Calculated properties

Rh3Si2 in P-3m1, trigonal, Co-on-Rh substitution (Co(Rh)) (12-fold site), sublattice concentration 1/18 | r²SCAN | unit cell dimension a: 3.954 angstrom | unit-cell edge length c: 5.039 angstrom | average distance from the impurity site to the 12 nearest atoms: 2.618 angstrom | relative change in volume per atom: -1.006 %
In2AlN3 in Cmc21 | GGA-PBE | unit cell dimension a: 3.405 angstrom | b: 17.92 angstrom | unit-cell edge length c: 5.516 angstrom
ordered Ge1.5Si1.5N4 in Cc, monoclinic, Sb-on-Ge substitution (Sb(Ge)) (site 2 of 3), sublattice concentration 1/6 | GGA-PBE | unit cell dimension a: 8.131 angstrom | b: 14.18 angstrom | unit-cell edge length c: 5.819 angstrom | average distance from the impurity site to the 4 nearest atoms: 2.058 angstrom | relative change in volume per atom: 2.861 %
B2 CoFe in Pm-3m | GGA-PBE | unit cell dimension a: 2.842 angstrom; vs experiment: a = 2.86 Å (wairauite)
A15 V3Ge in Pm-3n, cubic, In-on-Ge substitution (In(Ge)), sublattice concentration 1/8 | GGA-PBEsol | unit cell dimension a: 4.732 angstrom | average distance from the impurity site to the 12 nearest atoms: 2.733 angstrom | relative change in volume per atom: 1.679 %
Ge2SbGaTe5 in P3m1, trigonal | rev-vdW-DF2 | unit cell dimension a: 4.200 angstrom | unit-cell edge length c: 16.72 angstrom
Sc5AlN6 in C2/m | r²SCAN | unit cell dimension a: 16.29 angstrom | b: 3.139 angstrom | unit-cell edge length c: 5.451 angstrom
Ti8CN7 in Cmmm, P substituting for N (site 1 of 3), 7.14% P | r²SCAN | unit cell dimension a: 6.089 angstrom | b: 12.16 angstrom | unit-cell edge length c: 4.305 angstrom | average distance from the impurity site to the 6 nearest atoms: 2.303 angstrom | relative change in volume per atom: 3.793 %
In2AlSb3 in P3m1, trigonal | GGA-PBEsol | unit cell dimension a: 4.529 angstrom | unit-cell edge length c: 11.07 angstrom | calculated density: 5.253 g/cm3 | avg. NN distance rNN: 2.741 angstrom | min. internuclear distance: 2.664 angstrom
ordered Sc0.6In0.4N in C2/m, monoclinic | GGA-PBE | unit cell dimension a: 10.75 angstrom | b: 3.249 angstrom | unit-cell edge length c: 7.911 angstrom
AlGaP2 in P3m1 | GGA-PBE | unit cell dimension a: 3.884 angstrom | unit-cell edge length c: 6.389 angstrom | calculated density: 3.157 g/cm3 | avg. NN distance rNN: 2.381 angstrom | min. internuclear distance: 2.378 angstrom
MoReS4 in P-1, triclinic, Se-on-S substitution (Se(S)) (site 3 of 4), sublattice concentration 1/16 | PBE+D3(BJ) | unit cell dimension a: 3.127 angstrom | b: 5.449 angstrom | unit-cell edge length c: 12.52 angstrom | average distance from the impurity site to the 3 nearest atoms: 2.536 angstrom | relative change in volume per atom: 1.294 %
SiGe5C6 in P31m | r²SCAN | unit cell dimension a: 5.515 angstrom | unit-cell edge length c: 5.494 angstrom
ScBiO2S in P-6m2, hexagonal | r²SCAN | unit cell dimension a: 3.734 angstrom | unit-cell edge length c: 13.30 angstrom
NiCu3 in R-3m, rhombohedral | GGA-PBEsol | unit cell dimension a: 2.495 angstrom | unit-cell edge length c: 24.58 angstrom | calculated density: 9.373 g/cm3 | avg. NN distance rNN: 2.485 angstrom | min. internuclear distance: 2.481 angstrom
Rh3Se8 in R-3 | GGA-PBEsol | unit cell dimension a: 8.463 angstrom | unit-cell edge length c: 10.13 angstrom | calculated density: 7.454 g/cm3 | avg. NN distance rNN: 2.455 angstrom | average distance d_avg from Rh to the 6 nearest atoms: 2.480 angstrom; vs experiment: a = 8.489, c = 10.199 Å (diffraction)